crystal & space group & system & experiment & theory & result \\
\hline
rhombohedral MgIn$_{9}$ intermetallic & R-3m, No. 166 & - & - & r²SCAN+rVV10 & E$_{f}$ 0.0 eV/atom \\
rhombohedral Pd$_{12}$Cu$_{6}$Al intermetallic & R-3, No. 148 & - & - & DFT (r2SCAN) & E$_{f}$ -0.2 eV/atom \\
orthorhombic barium vanadium sulfide (Ba$_{2}$VS$_{4}$) & Pnma, No. 62 & - & - & DFT (r2SCAN) & D$_{calc}$ 3.98 g/cm³; ΔE vs. competing phases 17 meV/atom; E$_{coh}$ per atom 4.83 eV/atom \\
Ni5PtZn2 & P-4m2 & (112) surface & - & DFT (r2SCAN) & E$_{surf}$ 1.7 J m⁻² \\
orthorhombic copper beryllium aluminum sulfide (CuBe$_{2}$AlS$_{4}$) & Pmn2$_{1}$, No. 31 & - & - & a fit to the RPA's screening (on r²SCAN's bands) & range-separation parameter μ 1.31 Å⁻¹ \\
Na5Li(C2O4)3 & P-1 & - & - & hybrid DFT (HSE06) & theoretical minimum vertical gap between the valence and conduction bands 4.90 eV \\
orthorhombic Yb$_{6}$Cu$_{22}$Zn intermetallic & Immm, No. 71 & - & - & DFT (r2SCAN) & volume per atom 15 A^3/atom \\
orthorhombic BeSiN$_{2}$ & Pmc2$_{1}$, No. 26 & - & - & hybrid DFT (HSE06) & theoretical minimum vertical gap between the valence and conduction bands 6.99 eV \\
tetragonal barium platinum oxide (Ba$_{3}$PtO$_{4}$) & I4/mmm, No. 139 & (001) facet & - & DFT (r2SCAN) & E$_{surf}$ 0.8 J m⁻² \\
MgSiO$_{3}$ perovskite & - & - & volume = 8.12 Å³/atom (diffraction) & DFT (r2SCAN) & volume per atom 8 A^3/atom \\
Zn19Hf3Zr16NbN40 & Cm & - & - & DFT (r2SCAN) & E$_{f}$ -1.1 eV/atom \\
RuW5N6 & I4/mmm & (110) surface & - & PET-MAD & machine learning force field (MLFF) energy of nondissociative CH$_{4}$ adsorption at MLFF-relaxed geometries -0.33 eV \\
monoclinic ZnPd(BO$_{3}$)$_{2}$ & P2$_{1}$/c, No. 14 & - & - & r²SCAN+rVV10 & incompressibility 181 GPa \\
orthorhombic Hf$_{2}$TiO$_{3}$N$_{2}$ (110) & Cmc2$_{1}$, No. 36 & - & - & DFT (r2SCAN) & E$_{surf}$ 1.0 J m⁻² \\
monoclinic strontium aluminum sulfide (SrAl$_{2}$S$_{4}$) & C2/c, No. 15 & - & - & r²SCAN+U, at the ground state's structure & estimated depth of the Ce³⁺ 5d level below the conduction band edge 1.45 eV \\
trigonal molybdenum nickel phosphide (MoNiP$_{8}$) & P-31c, No. 163 & - & - & DFT (r2SCAN) & D$_{calc}$ 4.53 g/cm³; ΔE vs. competing phases 17 meV/atom; E$_{coh}$ per atom 4.05 eV/atom; DOS at the Fermi level 0.14 per eV per atom \\